DFT results

1. B-Ta₂O₅, uniaxial [100] strain of +1.5%: r2SCAN atomic volume 12.1 Å³ per atom [measured: unstrained Ta2O5 (Pmmm): volume = 12.73 Å³/atom (diffraction)]
2. monoclinic Cr₄CP₃ in No. 5, pressure: 4 GPa: r2SCAN atomic volume 10.6 Å³ per atom
3. trigonal In₃Y₄BN₈ in No. 156: HSE06 calculated min. direct gap 0.954 eV
4. monoclinic RbOsOBr₄ in No. 12: r2SCAN+D3(BJ) formation enthalpy -1.06 eV per atom
5. hexagonal RhAl₃ in No. 194: HSE06 (remark: doubtful: it includes the strain energy of another functional's geometry) formation enthalpy -0.81 eV per atom
6. Sn2H2Cl4 in P21/c: r2SCAN electron effective mass 1.68 m₀
7. orthorhombic BaCu₂BiSb in No. 59: PET-OMat-S (machine-learned potential) G_Hill 25.59 GPa, E_VRH 66.03 GPa, VRH Poisson's ratio 0.290, aggregate compressional wave velocity VP 3.316 km/s, shear sound speed (polycrystalline) 1.802 km/s, Debye temperature derived from elastic moduli 204.5 K
8. Y2Mn2Ga2B in C2/m: PET-OMat-S (machine-learned potential) (remark: without LO-TO splitting) highest-frequency Γ mode without LO–TO splitting 553 1/cm